Simulation summary

Crystal; Symmetry; System; Theory; Remark; Result; expt.
Hf2Sr2SiCl5; Immm; -; PBEsol; -; heat of formation -1.58 eV/atom; -
MoNb; R-3m; -; AM05; -; "DOS within ~0.2 eV of E_F 0.920 states/eV per atom; average band velocity magnitude at E_F 5.708 10⁵ m/s"; -
Nb2TiN3; C2/m; under biaxial strain of -3.6% in the (001) plane; PET-OMat-S (machine-learned potential); -; atomic volume 10.3 Å^3/atom; -
ZrSnTe4; -; 2D sheet; PBE+rVV10L; -; DOS within ~0.2 eV of E_F 0.348 states/eV per atom; -
NiPdGeSi; Pm; under biaxial strain of +1.5% in the (001) plane; PBE; -; "a 5.746 Å; b lattice parameter 3.401 Å; lattice parameter c 5.971 Å; crystal density 7.565 g/cm³; average nearest-neighbor distance ⟨d_NN⟩ 2.394 Å; shortest Ge–X distance (X in the first shell) 2.444 Å"; -
ordered GeS0.5Te0.5; Cm; under biaxial strain of -2% in the (001) plane; PBE; -; calculated E_g^dir 0.624 eV; -
Nb2TiCN2; P-3m1; -; MACE-MPA-0 (machine-learned potential); -; atomic volume 10.6 Å^3/atom; -
Ba3Zr2S4Te3; I4mm; -; r2SCAN; -; DOS within ~0.4 eV of E_F 0.138 states/eV per atom; -
VSc7; P-6m2; -; PET-OMat-S (machine-learned potential); -; bulk modulus K 55 GPa; -
Ti2SrBaO6; Fm-3m; under 20 GPa; LDA; -; electron effective mass m* 0.50 m_e; -
rock-salt AgCl; -; under 2 GPa; GFN1-xTB (tight binding); -; calculated energy gap 1.85 eV; AgCl (Fm-3m) at ambient pressure: band gap 3.2 eV (298 K)
InAl5N6; P31m; under biaxial strain of +3% in the (0001) plane; PET-OMAD-S (machine-learned potential); -; lowest optical phonon frequency at Γ (imaginary shown as negative) 167.6 cm-1; -
RhPd; R-3m; -; PBEsol; -; "a 2.712 Å; lattice parameter c 26.48 Å; crystal density 12.36 g/cm³; average nearest-neighbor distance ⟨d_NN⟩ 2.667 Å; shortest Pd–X distance (X in the first shell) 2.712 Å; longest Pd–neighbour distance in the first coordination sphere 2.764 Å"; -
GaTe; -; 2D sheet, +1.2% equibiaxial in-plane strain; LDA; -; E_vac − E_VBM 5.48 eV; -
cubic WO3; -; under biaxial strain of -0.5% in the (001) plane; HSE06@PBE; -; calculated energy gap 2.21 eV; WO3 (P21/c): band gap 2.8 eV (n-type)
Hf2ZrBa3O9; P4/mmm; -; LDA; -; atomic volume 14.1 Å^3/atom; -
Ti3TaSi2Ge2; Pmmm; uniaxially strained by +4.5% along [010]; r2SCAN; -; "DOS within ~0.2 eV of E_F 0.530 states/eV per atom; strain energy E_s 11.54 meV/atom; stress along the uniaxial loading direction (positive for tension) 5.367 GPa"; -
CrTiCN; Cm; -0.75% biaxial strain in the (001) plane; r2SCAN+rVV10; -; "DOS within ~0.4 eV of E_F 0.162 states/eV per atom; maximum spin magnetic moment on a single atom 2.266 Bohr magnetons"; -
TiSi2O6; C222; uniaxially strained by -1% along [100]; PET-OMat-S+D3(BJ) (machine-learned potential); -; "strain energy E_s 0.504 meV/atom; stress along the uniaxial loading direction (positive for tension) -0.910 GPa"; -
SrSe; Fm-3m; with the lattice vectors of SrTe; HSE06@PBE; -; calculated E_g^dir 2.921 eV; unstrained SrSe (phase not stated): smallest direct gap 4.47 eV (2 K, at X)
Ba2SrZr3O9; Cmmm; -; RPBE; doubtful: it includes the strain energy of another functional's geometry; heat of formation -3.06 eV/atom; -
CdMgSSe; P3m1; -; MACE-MPA-0 (machine-learned potential); -; "C44 13.81 GPa; Poisson's ratio ν_H in the Hill approximation 0.351; polycrystalline longitudinal sound velocity 4.131 km s⁻¹; transverse acoustic velocity v_T in polycrystalline form 1.980 km s⁻¹; Debye temperature from elastic constants 221.7 K"; -
TiSrO3; P6_3/mmc; under biaxial strain of +2.4% in the (0001) plane; PBEsol; -; atomic volume 12.6 Å^3/atom; unstrained TiSrO3 (Pm-3m): volume 11.91 Å³/atom (diffraction)
zinc-blende AlSb; -; uniaxially strained by -1.6% along [110]; PBEsol; -; "strain energy E_s 1.850 meV/atom; stress along the uniaxial loading direction (positive for tension) -1.280 GPa"; -